Computed values

Calculations on the (100) surface of Ti5In2Sb in I4/mmm (6.2 Å film) with WC (remark: doubtful: it includes the strain energy of another functional's geometry) yield a surface energy γ of 1.58 J m⁻².

With TPSSh, we obtain for Cu2Te2O5Cl2 in P-4 (remark: not the ground state) a computed HOMO-LUMO energy gap ΔEHL of 1.970 eV and a largest single-site spin moment (m_max) of 0.649 μB. Experimentally, it has an ordered moment of 0.88 μB (single crystal, for Cu, 2 K, single-crystal neutron diffraction with polarimetry).

With DFT-PBEsol, we obtain for the (10-10) surface of U4ReOsAl6 in P-3m1 (4.5 Å film) a computed VBM–CBM gap of 0.00 eV.

With DFT-PBEsol, we obtain for Hf5Nb4C6 in P1 a cell volume per atom of 13.6 Å3/atom.

With DFT-HSE06, we obtain for the point defect In_Si in K2SiP2 in Ibam (substituted fraction x = 1/6) (remark: doubtful: it includes the strain energy of another functional's geometry) an energy of substitution of 1.56 eV.

With optPBE-vdW, we obtain for the point defect C_i^0 in Ga4Pt6Sr in P-6m2 (supercell of 33 atoms) a density of states within about 0.4 eV of the Fermi energy of 0.375 states/eV per atom.

With DFT-r2SCAN, we obtain for the (100) surface of CaTi2Ir2 in I4/mmm (8.4 Å film) a mean nearest-neighbour distance of 2.551 Å, a film thickness t from the outermost nuclear positions of 6.250 Å and a shortest interatomic distance d_min of 2.368 Å.

Calculations on the InPd2Ti (11-20) surface in P6_3/mmc (8.7 Å slab) with r²SCAN+SOC yield an E_vac − EF of 4.17 eV.

With DFT-r2SCAN, we obtain for the GeSiC (110) surface in I4_1md (7.1 Å slab) a surface energy γ of 1.34 J m⁻².

Calculations on Pt3V in P6_3/mmc with DFT-HSE06 (remark: doubtful: the run may have ended in a false, metastable or unconverged electronic or spin state) yield a density of states within about 0.4 eV of the Fermi energy of 0.634 states/eV per atom, a spin polarization around the Fermi energy of 53.89 % and a largest single-site spin moment (m_max) of 1.576 μB. In experiments on Pt3V (phase not stated), the ordered moment is 1 μB (for V, 1.7 K, atomically ordered).

Calculations on a neutral Sn vacancy (site 1 of 3) in Sr2Cu3ZnSn4 in P-4m2 (30-atom cell, from the pure elements) with DFT-r2SCAN yield a formation energy E_f of 1.21 eV.

With PET-OMAD-S (machine-learned potential), we obtain for the point defect Sn_Ag^0 (site 1 of 7) in Sn3Ag12Au in Amm2 (supercell size: 32 atoms, reference: pure elements) a formation energy E_f of 0.21 eV.

With DFT-r2SCAN, we obtain for the point defect Se_Sb (next to 3 Ca, 1 Hf and 2 Zr) in ZrHfCa2Sb4 in P2/m (substituted fraction x = 1/16) an energy of substitution of -1.47 eV.

Calculations on AuInBaGe2 in I4mm with DFT-HSE06 yield a density of states within about 0.4 eV of the Fermi energy of 0.312 states/eV per atom.

With revPBE0, we obtain for wurtzite GaP a computed maximum gap around the Fermi energy of 2.942 eV and a computed HOMO-LUMO energy gap ΔEHL of 2.942 eV. In experiments on GaP (P63mc), the band gap is 2.19 eV (nanostructure, film, 10 K, photoluminescence excitation).

With DFT-r2SCAN, we obtain for the BiAsSe (110) surface in Pnma (7.0 Å slab) a surface energy γ of 0.37 J m⁻².